{"formula": "hexagonal Ba5Ru2O9Cl2", "sg": "P63/mmc, hexagonal", "case": "(0001) slab", "xc": "r2SCAN+rVV10", "IP [eV]": 4.67}
{"formula": "Sc2Ti2C3", "sg": "C2/m", "xc": "DFT-r2SCAN", "bulk modulus B_0 [GPa]": 146}
{"formula": "hexagonal B11C12N9", "sg": "P-6m2, hexagonal", "case": "species: N2", "xc": "DFT-r2SCAN", "reaction energy for N2 evolution [eV per molecule]": 5.20, "first-stage gravimetric N2 release capacity [%]": 32.4}
{"formula": "orthorhombic Mg2Cd2TeS3", "sg": "Pmn21, orthorhombic", "xc": "r2SCAN+rVV10", "bulk modulus B_0 [GPa]": 55}
{"formula": "YNiGa", "sg": "Pnma", "xc": "DFT-r2SCAN", "mass density [g/cm³]": 6.75, "formation energy ΔE_cp relative to the most competing phases [meV per atom]": -27, "atomisation energy per atom [eV per atom]": 4.53, "DOS(E_F) [per eV per atom]": 0.60}
{"formula": "rhombohedral Gd4IrTe3", "sg": "R-3m, rhombohedral", "case": "(01-18) slab", "xc": "r2SCAN+rVV10", "workfunction [eV]": 3.21}
{"formula": "cubic NaCo12Ni8InGaB6", "sg": "F-43m, cubic", "xc": "DFT-r2SCAN", "magnetization M [μB per atom]": 0.70}
{"formula": "orthorhombic Ta3NbAs4", "sg": "Pmm2, orthorhombic", "case": "(111) slab", "xc": "DFT-r2SCAN", "surface energy σ [J m-2]": 2.04}
{"formula": "triclinic AlMoSb11As11Te36", "sg": "P1, triclinic", "xc": "r2SCAN+rVV10", "mass density [g/cm³]": 6.09, "formation energy ΔE_cp relative to the most competing phases [meV per atom]": 37, "atomisation energy per atom [eV per atom]": 2.80, "DOS(E_F) [per eV per atom]": 0.00}
{"formula": "rhombohedral Ga16Al15Si2As31", "sg": "R3m, rhombohedral", "xc": "r2SCANh", "ΔH_f [eV per atom]": -0.52}
{"formula": "ZrTiNbN4", "sg": "P2/m", "xc": "DFT-r2SCAN", "bulk modulus B_0 [GPa]": 211}
{"formula": "orthorhombic Hf4AsN4Te", "sg": "Pmma, orthorhombic", "xc": "DFT-r2SCAN", "mass density [g/cm³]": 10.29, "atomisation energy per atom [eV per atom]": 6.56, "DOS(E_F) [per eV per atom]": 0.12}
{"formula": "orthorhombic ScTi2Ru3", "sg": "Cmmm, orthorhombic", "xc": "DFT-r2SCAN", "modulus of rigidity [GPa]": 98, "tensile modulus [GPa]": 254}
{"formula": "monoclinic LaGa4Ge2", "sg": "C2, monoclinic", "case": "(100) slab", "xc": "DFT-r2SCAN", "surface energy σ [J m-2]": 0.55}
{"formula": "full-Heusler Ni2ZrSn", "case": "(110) slab, NM calculation", "xc": "DFT-r2SCAN", "workfunction [eV]": 4.04}
{"formula": "orthorhombic Sn5O8", "sg": "Pca21, orthorhombic", "xc": "DFT-HSE06", "theoretical electronic band gap [eV]": 0.71}
{"formula": "monoclinic Nb3O7", "sg": "P21/m, monoclinic", "case": "(100) slab", "xc": "r2SCAN+rVV10", "surface energy σ [J m-2]": 0.56}
{"formula": "orthorhombic MgZnAl4As4Te2", "sg": "Pmn21, orthorhombic", "xc": "DFT-r2SCAN", "magnetization M [μB per atom]": 0.00}
{"formula": "Mg3In3Bi", "sg": "Cmmm", "case": "(010) surface", "xc": "r2SCAN+rVV10", "workfunction [eV]": 3.95}
{"formula": "hexagonal MgGa2N2", "sg": "P63/mmc, hexagonal", "case": "H(i) defect", "xc": "DFT-r2SCAN", "remark": "may include the filling of a band", "binding energy of a single interstitial H atom [eV]": -1.78}
{"formula": "triclinic Sc17Mo3TcO35F", "sg": "P1, triclinic", "xc": "DFT-r2SCAN", "modulus of rigidity [GPa]": 79, "tensile modulus [GPa]": 206}
{"formula": "orthorhombic GaTaO4", "sg": "Cmmm, orthorhombic", "xc": "DFT-r2SCAN", "magnetization M [μB per atom]": 0.00}
{"formula": "hexagonal ScCoSi", "sg": "P-62m, hexagonal", "xc": "DFT-r2SCAN", "remark": "the magnetic order is undecided", "magnetization M [μB per atom]": 0.00}
{"formula": "orthorhombic BaMoO4", "sg": "Pna21, orthorhombic", "experimental value": "BaMoO4 (tetragonal, I41/a): density 5.01 g/cm³ (298 K)", "xc": "r2SCAN+U", "mass density [g/cm³]": 4.84, "formation energy ΔE_cp relative to the most competing phases [meV per atom]": 38}
{"formula": "monoclinic Y4AlTe3", "sg": "P2/c, monoclinic", "xc": "DFT-PBEsol", "modulus of rigidity [GPa]": 32, "tensile modulus [GPa]": 82}
{"formula": "monoclinic MnIr2", "sg": "Cm, monoclinic", "xc": "DFT-r2SCAN", "bulk modulus B_0 [GPa]": 252}
{"formula": "monoclinic LiRh2O4", "sg": "P21/c, monoclinic", "xc": "DFT-r2SCAN", "mass density [g/cm³]": 6.39, "formation energy ΔE_cp relative to the most competing phases [meV per atom]": -12, "atomisation energy per atom [eV per atom]": 4.64}
{"formula": "hexagonal Hf2TaC2N", "sg": "P63/mmc, hexagonal", "xc": "DFT-r2SCAN", "mass density [g/cm³]": 13.61, "formation energy ΔE_cp relative to the most competing phases [meV per atom]": -39, "atomisation energy per atom [eV per atom]": 8.10, "DOS(E_F) [per eV per atom]": 0.01}
{"formula": "monoclinic HgPt4Te3", "sg": "Pm, monoclinic", "xc": "DFT-r2SCAN", "remark": "with spin-orbit coupling", "formation energy ΔE_cp relative to the most competing phases [meV per atom]": 83}
{"formula": "monoclinic LiSrYMg3N4", "sg": "C2/m, monoclinic", "xc": "DFT-r2SCAN", "magnetization M [μB per atom]": 0.00}
{"formula": "hexagonal Dy3Ni7B2", "sg": "P63/mmc, hexagonal", "experimental value": "volume 13.33 Å³/atom (diffraction)", "xc": "DFT-r2SCAN", "V/N [Å³ per atom]": 12.9}
{"formula": "orthorhombic Cs2PtGe2", "sg": "Cmcm, orthorhombic", "case": "(110) slab", "xc": "r2SCAN+rVV10", "surface energy σ [J m-2]": 0.27}